First-principles data

GeSi6Sn (space group P-42m, no. 111) by DFT-LDA -> volume 21.5 Å³/atom
SiTa2 (space group I4/mcm, no. 140), +1.5% biaxial strain in the (100) plane by PET-OMat-S (machine-learned potential) -> volume 16.5 Å³/atom
GeN8Si5 (space group Pm, no. 6), +1.5% biaxial strain in the (001) plane by DFT (PBE) -> volume 11.2 Å³/atom
NTi, +1.6% uniaxial strain along [111] by DFT (PBEsol) -> volume 9.4 Å³/atom; vs observed: unstrained NTi (Fm-3m): volume = 9.49 Å³/atom (diffraction)